When LiBa2NbO6 [Fm-3m, no. 225] is calculated with r²SCAN, the D_calc is 5.606 g/cm³, the average nearest-neighbor distance is 2.181 Å, the cell parameter a is 8.230 Å and the Nb-site bond length averaged over the 6 nearest neighbours is 1.979 Å.

When Ca2LaNbO6 [R-3, no. 148] is calculated with r²SCAN, the D_calc is 4.686 g/cm³, the average nearest-neighbor distance is 2.107 Å, the cell parameter a is 5.929 Å, the unit-cell parameter c is 14.25 Å and the Ca-site bond length averaged over the 9 nearest neighbours is 2.739 Å.

When Rb3Sc3Te4Se2 [C2/m, no. 12] is calculated with r²SCAN, the D_calc is 4.567 g/cm³, the average nearest-neighbor distance is 3.007 Å, the cell parameter a is 7.324 Å, the b lattice parameter is 12.72 Å, the unit-cell parameter c is 8.646 Å and the conventional unit cell angle β is 106.9 °.

We ran r²SCAN on Rb2AgAuSe2 [P-6m2] and found that its D_calc is 5.930 g/cm³, its average nearest-neighbor distance is 2.946 Å, its cell parameter a is 4.525 Å, its unit-cell parameter c is 10.01 Å and its Se-site bond length averaged over the 3 nearest neighbours is 2.613 Å.

When unstrained BAs (zincblende, F-43m) is measured, the density is 5.22 g/cm³ (300 K). When c-boron arsenide (ε_biax = +2% in the (110) plane) is calculated with r²SCAN, the D_calc is 5.014 g/cm³, the average nearest-neighbor distance is 2.085 Å, the distance from arsenic to the closest atom in its first coordination shell is 2.085 Å, the largest As–ligand distance in the first coordination shell is 2.109 Å and the strain perpendicular to the (110) plane is -0.468 %.

We ran r²SCAN on BaWF6 [Fm-3m, no. 225] and found that its D_calc is 3.825 g/cm³, its average nearest-neighbor distance is 2.042 Å, its cell parameter a is 9.108 Å and its Ba-site bond length averaged over the 6 nearest neighbours is 2.590 Å.

We ran r²SCAN on Zr3Zn [I4/mmm] and found that its D_calc is 6.847 g/cm³, its average nearest-neighbor distance is 3.024 Å, its cell parameter a is 4.276 Å, its unit-cell parameter c is 8.995 Å and its Zr-site bond length averaged over the 12 nearest neighbours is 3.076 Å.

We ran PBEsol on MoWO4 [P-421m] and found that its D_calc is 8.660 g/cm³, its average nearest-neighbor distance is 1.976 Å, its cell parameter a is 4.909 Å, its unit-cell parameter c is 5.472 Å and its Mo-site bond length averaged over the 6 nearest neighbours is 2.042 Å.

When Sc3IrGaAl2Ge2 [Amm2, no. 38] is calculated with r²SCAN, the D_calc is 6.331 g/cm³, the average nearest-neighbor distance is 2.636 Å, the cell parameter a is 4.070 Å, the b lattice parameter is 11.50 Å, the unit-cell parameter c is 6.678 Å and the Ir-site bond length averaged over the 9 nearest neighbours is 2.635 Å.

When InGa5PBi5 [P3m1] is calculated with r²SCAN, the D_calc is 6.876 g/cm³, the average nearest-neighbor distance is 2.671 Å, the cell parameter a is 4.420 Å, the unit-cell parameter c is 21.98 Å and the Bi-site bond length averaged over the 4 nearest neighbours is 2.759 Å.

We ran r²SCAN on Ba3Mg3Pd3Zn2Cd [Cm, no. 8] and found that its D_calc is 5.340 g/cm³, its average nearest-neighbor distance is 2.810 Å, its cell parameter a is 8.122 Å, its b lattice parameter is 14.07 Å, its unit-cell parameter c is 6.303 Å and its conventional unit cell angle β is 115.3 °.

We ran r²SCAN on InScY4Sb6 [Cm, no. 8] and found that its D_calc is 4.843 g/cm³, its average nearest-neighbor distance is 2.931 Å, its cell parameter a is 15.30 Å, its b lattice parameter is 5.074 Å, its unit-cell parameter c is 11.01 Å and its conventional unit cell angle β is 91.50 °.

When Mg2Ir2P [P4/mbm, no. 127] is calculated with r²SCAN, the D_calc is 9.627 g/cm³, the average nearest-neighbor distance is 2.447 Å, the cell parameter a is 6.062 Å, the unit-cell parameter c is 4.356 Å and the Ir-site bond length averaged over the 2 nearest neighbours is 2.292 Å.

We ran r²SCAN on Ti2Ru5Ir [Amm2, no. 38] and found that its D_calc is 11.71 g/cm³, its average nearest-neighbor distance is 2.632 Å, its cell parameter a is 4.302 Å, its b lattice parameter is 5.460 Å, its unit-cell parameter c is 9.576 Å and its Ti-site bond length averaged over the 12 nearest neighbours is 2.707 Å.

We ran r²SCAN on YRuZnSi2 [I-4m2, no. 119] and found that its D_calc is 6.290 g/cm³, its average nearest-neighbor distance is 2.541 Å, its cell parameter a is 3.994 Å, its unit-cell parameter c is 10.31 Å and its Zn-site bond length averaged over the 4 nearest neighbours is 2.429 Å.

We ran r²SCAN on BaSc2Y [P4/mmm, no. 123] and found that its D_calc is 3.806 g/cm³, its average nearest-neighbor distance is 3.442 Å, its cell parameter a is 4.027 Å, its unit-cell parameter c is 8.507 Å and its Sc-site bond length averaged over the 13 nearest neighbours is 3.697 Å.

We ran r²SCAN on ScZnAsO [P4/nmm, no. 129] and found that its D_calc is 5.388 g/cm³, its average nearest-neighbor distance is 2.317 Å, its cell parameter a is 3.786 Å, its unit-cell parameter c is 8.653 Å and its Sc-site bond length averaged over the 4 nearest neighbours is 2.115 Å.

We ran r2SCAN+rVV10 on Zr3Se4Te2 [P-3m1, no. 164] and found that its D_calc is 5.687 g/cm³, its average nearest-neighbor distance is 2.737 Å, its cell parameter a is 3.850 Å, its unit-cell parameter c is 19.21 Å and its Zr-site bond length averaged over the 6 nearest neighbours is 2.763 Å.

As measured, CaS (oldhamite, Fm-3m) has a density of 2.58 g/cm³ (298 K). When CaS (calcium sulfide) [R3m, no. 160] is calculated with r²SCAN, the D_calc is 2.552 g/cm³, the average nearest-neighbor distance is 2.848 Å, the cell parameter a is 3.959 Å, the unit-cell parameter c is 20.75 Å and the Ca-site bond length averaged over the 6 nearest neighbours is 2.866 Å.

We ran r²SCAN on VSiGe [P3212, no. 153] and found that its D_calc is 6.248 g/cm³, its average nearest-neighbor distance is 2.526 Å, its cell parameter a is 4.655 Å, its unit-cell parameter c is 6.443 Å and its V-site bond length averaged over the 10 nearest neighbours is 2.628 Å.

When CaNi2Si (P63/mmc) is measured, a = 4.004, c = 9.886 Å (diffraction). We ran r²SCAN on CaNi2Si [P63/mmc] and found that its D_calc is 4.610 g/cm³, its average nearest-neighbor distance is 2.447 Å, its cell parameter a is 3.963 Å, its unit-cell parameter c is 9.829 Å and its Ca-site bond length averaged over the 8 nearest neighbours is 3.028 Å.

When Nb6CN5 [P-3m1, no. 164] is calculated with r²SCAN, the D_calc is 8.161 g/cm³, the average nearest-neighbor distance is 2.194 Å, the cell parameter a is 3.127 Å, the unit-cell parameter c is 15.36 Å and the Nb-site bond length averaged over the 6 nearest neighbours is 2.214 Å.

We ran r²SCAN on Rb2PtTe2 [Immm, no. 71] and found that its D_calc is 5.831 g/cm³, its average nearest-neighbor distance is 3.056 Å, its cell parameter a is 4.019 Å, its b lattice parameter is 8.176 Å, its unit-cell parameter c is 10.77 Å and its Te-site bond length averaged over the 2 nearest neighbours is 2.661 Å.

When Cu2InSnSb2 [R3m, no. 160] is calculated with PBEsol, the D_calc is 7.611 g/cm³, the average nearest-neighbor distance is 2.687 Å, the cell parameter a is 4.664 Å, the unit-cell parameter c is 20.99 Å and the Cu-site bond length averaged over the 8 nearest neighbours is 2.783 Å.